Computed values

O9 P3 Sb1 (Cc, no. 9) by DFT (r2SCAN) => cell volume per atom 14.9 Å³ per atom
GaV2O4 (I41/amd) by r²SCAN+U => cell volume per atom 10.5 Å³ per atom
Ag2 Ge1 Hg1 Se3 Te1 (Cm, no. 8) by DFT (r2SCAN) => cell volume per atom 27.8 Å³ per atom
PbSn3Te4 (Pm-3m) by r²SCAN+rVV10 => cell volume per atom 32.4 Å³ per atom
Br3 Ca1 Li1 (P2_1/m, no. 11) by r²SCAN+rVV10 => cell volume per atom 28.9 Å³ per atom
Ca3Pd4P4 (Immm) by DFT (r2SCAN) => cell volume per atom 17.4 Å³ per atom
CsAuTe (Pmma) by r²SCAN+rVV10 => cell volume per atom 38.9 Å³ per atom [measured: volume 39.55 Å³/atom (diffraction)]
B1 H4 K2 (P2_1/m, no. 11) by DFT (r2SCAN) => cell volume per atom 21.2 Å³ per atom
As4 Ca3 Si2 (P2_1/c, no. 14) by DFT (r2SCAN) => cell volume per atom 23.8 Å³ per atom [measured: volume 23.92 Å³/atom (diffraction)]
Ti4GaC3 MAX phase by DFT (r2SCAN) => cell volume per atom 11.9 Å³ per atom
CaO (calcium oxide) by hybrid DFT (HSE06) => cell volume per atom 13.8 Å³ per atom [measured: volume 13.91 Å³/atom (diffraction)]
AsCl3 (arsenic trichloride) (P2_12_12_1, no. 19) by HSE06+D3 => cell volume per atom 28.0 Å³ per atom